Computed values

MS2 gives delafossite LuAgO2 a computed band gap of 2.1 eV. TPSS predicts that rutile (titanium dioxide) has a computed band gap of 1.9 eV. As measured, it has a band gap of 2.92 eV (polycrystal, 93% dense, diffuse reflectance). RPBE gives fluorite-type SrCl2 (space group Fm-3m) a computed band gap of 5.4 eV. When it is measured, the band gap is 7.5 eV. GW (G0W0 from PBE) predicts that zinc blende aluminum phosphide (+2.25% shear strain between [110] and [001]) has a computed band gap of 2.2 eV. As measured, unstrained AlP (cubic, F-43m) has a band gap of 2.4 eV (298 K). r²SCAN predicts that La2Hg (space group P63/mmc) (on the lattice of La2In) has a computed band gap of 0.0 eV. HSE06@PBE gives ZnSn3O4 (space group P4mm) (on the lattice of CdSn3O4) a computed band gap of 1.7 eV. r²SCAN predicts that YCoAgB2 (space group I-4m2) has a computed band gap of 0.0 eV. PBEsol predicts that Mn3SeO6 (space group R3) (on the lattice of Mn3WO6) has a computed band gap of 0.4 eV.